First-principles data

crystal, space group, system, theory, remark, result, experiment
Ga2Al2N3As, Cmm2, -, DFT-PBEsol, without LO-TO splitting, top optical phonon 571 cm-1, -
In4Sb3P, "P-43m, #215", -, DFT-PBEsol, -, mean lattice thermal conductivity at 300 K 9.203 W/(m K); mean lattice thermal conductivity at 300 K with a single isotope of each element 9.233 W/(m K), -
MoP, "P-6m2, #187", "biaxial ε_∥ = -3%, (11-20) plane", HSE03, -, lowest optical phonon at the zone centre (negative if imaginary) 443.5 cm⁻¹, -
InAl2AsPSb, "C2, #5", -, DFT-r2SCAN, -, volume 26 Å³/atom, -
Ca3AuN, "Pm-3m, #221", uniaxial [001] strain of -2.4%, DFT-r2SCAN, -, density 5.026 g/cm³; mean distance to the nearest neighbour 2.577 Å; shortest distance from Ca to its first shell of neighbours 2.345 Å; longest distance from Ca to its first shell of neighbours 2.415 Å; mean transverse strain 0.501 %, -
Pd2CdCu3, "P4/mmm, #123", -, r²SCAN+SOC, -, energy of formation -0.1 eV/atom, -
CaAl2Ge2O8, P-3, -, DD-RSH-CAM, -, computed smallest direct gap 8.413 eV, -
LaAl2Sb, "P4/mmm, #123", -, DFT-PBEsol, without LO-TO splitting, top optical phonon 234 cm-1, -
AlN, P63/mmc, -, PET-OMat-S+D3(BJ) (machine-learned potential), -, volume 8 Å³/atom, AlN (P63mc): volume = 10.43 Å³/atom (diffraction)
ZnPd3, I4/mmm, -, DFT-HSE06, -, lowest optical phonon at the zone centre (negative if imaginary) 127.9 cm⁻¹, -
In3PSb2, "P3m1, #156", -, DFT (LDA), -, energy of formation -0.1 eV/atom, -
Rh2Co3Ni, "C2/m, #12", uniaxial [001] strain of +1%, DFT-PBEsol, -, net moment 1.1 μB/atom, -
VCo2Zn, "P4/mmm, #123", shear strain of +4.5% between the [110] and [001] directions, DFT-r2SCAN, -, mean distance to the nearest neighbour 2.383 Å; shortest distance from Zn to its first shell of neighbours 2.467 Å; longest distance from Zn to its first shell of neighbours 2.888 Å, -
SrCaSn2Te4, "P2/m, #10", -, vdW-DF2, -, volume 38 Å³/atom, -
MnCoPtNi, Pmmm, +1.5% biaxial strain in the (001) plane, WC, -, net moment 1.5 μB/atom, -
Ca2CdTeO6, "R3, #146", -, SevenNet-l3i5+D3(BJ) (machine-learned potential), -, bulk modulus 110 GPa, -
B11 TiAu, -, -, vdW-DF-cx, -, density of states within about 0.2 eV of the Fermi level 0.518 states/eV per atom; mean Fermi velocity 4.136 10⁵ m/s, -
Th2N2Se, "P-3m1, #164", -, LDA+SOC, -, energy of formation -2.1 eV/atom, -
In3AlPAs3, Pmm2, at 1 GPa, DFT-HSE06, -, lattice constant a 4.175 Å; lattice constant b 4.189 Å; lattice constant c 11.83 Å; density 5.035 g/cm³; mean distance to the nearest neighbour 2.539 Å; shortest distance from P to its first shell of neighbours 2.421 Å, -
Cd3Hg2SSe4, "R3m, #160", -, BEEF-vdW, -, computed band gap 0.0 eV, -
NbNS, "P21/c, #14", -, r²SCAN+D3(BJ)-ATM, -, energy of formation -1.0 eV/atom, -
Sr2Mg2HfScPd4, "C222, #21", -, DFT-r2SCAN, -, density 6.333 g/cm³; mean distance to the nearest neighbour 2.826 Å; lattice constant a 6.204 Å; lattice constant b 11.91 Å; lattice constant c 6.197 Å; mean distance from the Pd site to its 5 nearest neighbours 2.723 Å, -
YPtPdIn, "F-43m, #216", -, DFT-PBEsol, -, bulk modulus 130 GPa, -
W2SO5, "P4mm, #99", -, MACE-MPA-0 (machine-learned potential), doubtful: it relaxed to a cell whose proportions differ from the given one's by over 8%, volume 23 Å³/atom, -